Calculated properties

Compound & Symmetry & System & Theory & Result & measured \\
\hline
zinc(II) selenide (ZnSe) & P3m1 & biaxially strained by +3% in the (0001) plane & Stillinger-Weber (force field) & average volume per atom 23.6 A^3/atom & unstrained ZnSe (F-43m): volume 22.76 Å³/atom (diffraction) \\
Si6GeCSn4 & C2 & - & PBEsol & average volume per atom 22.5 A^3/atom & - \\
LaPtSiN & P4/nmm & - & r²SCAN & mean density of states in a window of roughly ±0.2 eV centred on EF 0.385 states/eV per atom & - \\
HgAl2Te4 & P-42m & - & GW (G0W0 from HSE06) & calculated smallest direct gap 1.869 eV & - \\
Sr5CaAs4P2 & Amm2 & - & PBEsol & enthalpy of formation -1.09 eV per atom & - \\
strontium aluminum niobate (Sr2AlNbO6) & Fm-3m & - & r²SCAN & average volume per atom 11.8 A^3/atom & - \\
indium(III) nitride (InN) & F-43m & biaxially strained by -0.8% in the (001) plane & r²SCAN & average volume per atom 15.6 A^3/atom & unstrained InN (P63mc): volume 15.39 Å³/atom (diffraction) \\
rock-salt magnesium selenide & Fm-3m & - & LDA & direction-averaged optical dielectric constant 6.710; directionally averaged long-wavelength refractive index 2.590; optical birefringence (extraordinary minus ordinary) 0.000 & electronic permittivity 5.95 (rock-salt), refractive index 2.44 (rock salt, at 589 nm) \\